Calculated properties

Task: estimate the r²SCAN+rVV10 result for Au2HfS3 (space group C2/m).
Answer: magnetization M 0.00 μB/atom

Task: estimate the DFT (r2SCAN) result for Ti7Ge (space group C2/m) (no spin).
Answer: mean atomic volume 16.7 A^3/atom

Q: What does r²SCAN+U give for RhV2O5 (space group C2/c)?
A: The mean atomic volume is 10.4 A^3/atom.

Task: estimate the optB86b-vdW result for CuTe2Cl (space group Cmce).
Answer: magnetization M 0.00 μB/atom

Q: What does G0W0 from r²SCAN give for vacancy-ordered double perovskite Cs2SnBr6 (space group Fm-3m)?
A: The computed smallest vertical QP gap minus fundamental QP gap (G₀W₀ without e–h interaction) is 0.02 eV.

Q: What does derived from diffusion Monte Carlo on cohesion (with LDA's fixed nodes) and from the RPA on formation and cohesion (on r²SCAN's orbitals) give for B2AsP (space group I-42d)?
A: The RPA underestimate of E_coh is 0.25 eV per atom.

Q: What does DFT (r2SCAN) give for the (111) surface of Mn2Cu (space group Fddd)?
A: The γ_surf is 1.89 J m⁻².

Task: estimate the r²SCAN with independent particles and G0W0's gap result for SrCaSi2F12 (space group R-3m) (gap: G0W0, wavelength: 157, thickness: 500).
Answer: difference in optical absorption threshold between polarizations 0.27 eV, absorption coefficient at 157 nm 0.00 per μm, maximum theoretical power conversion efficiency (PCE) of a solar absorber layer 500 nm thick 0.0 %, electronic contribution to the relative permittivity at the independent-particle level 1.95 and Abbe no. 194.6

Task: estimate the r²SCAN+U result for NiCoIr2O6 (space group Pmn21).
Answer: maximum local magnetic moment 2.45 Bohr magnetons, saturation magnetisation μ_0M_s 0.03 T, absolute value of the spin polarization at E_F 1 % and E(lowest non-FM order) − E(FM) -59 meV per magnetic atom

Q: What does DFT (r2SCAN) give for RuNb2O5 (space group Cm)?
A: The density is 5.46 g/cm^3, the formation energy with respect to competing phases is 83 meV atom⁻¹, the E_coh is 6.62 eV per atom and the Fermi-level density of states is 0.15 per eV per atom.

Q: What does DFT (r2SCAN) give for CuGa3O5 (space group P4/nmm)?
A: The mean atomic volume is 11.2 A^3/atom.

Task: estimate the DFT (r2SCAN) result for Mn4Fe5 (space group P-3m1).
Answer: density 7.49 g/cm^3, formation energy with respect to competing phases 100 meV atom⁻¹, E_coh 3.93 eV per atom and Fermi-level density of states 0.84 per eV per atom

Task: estimate the r²SCAN+U+rVV10 result for MnFeO2(OH) (space group Pmmn).
Answer: formation energy -1.54 eV per atom

Q: What does DFT (r2SCAN) give for Ti2FeSb3 (space group P6_3/mmc)?
A: The maximum local magnetic moment is 2.79 Bohr magnetons, the saturation magnetisation μ_0M_s is 0.00 T, the absolute value of the spin polarization at E_F is 0.00 % and the E(lowest non-FM order) − E(FM) is -152.4 meV per magnetic atom.

Q: What does r²SCAN+rVV10 give for SbF3 (space group R3m)?
A: The computed band gap is 5.67 eV.
Measurements on SbF3 (Ama2) find an optical gap of 4.3 eV (UV-vis-NIR absorption edge).

Q: What does DFT (r2SCAN) give for Ti3O (space group P63/mmc)?
A: The magnetization M is 0.00 μB/atom.